Formula, Space group, System, experiment, Method, Calculated band gap [eV]
ordered PbSe0.5Te0.5, #141, -, "PbSe0.5Te0.5 (alloy, Fm-3m): band gap 0.3 eV (300 K, optical gap)", rSCAN, 0.69
Zr3AuC, Cmcm, "(110) surface, 12.9 Å film", -, r²SCAN, 0.00
ordered Zr0.2Ti0.8Fe, #123, -, -, HSE, 0.00
W3Se4STe, #8, -, -, vdW-DF, 1.01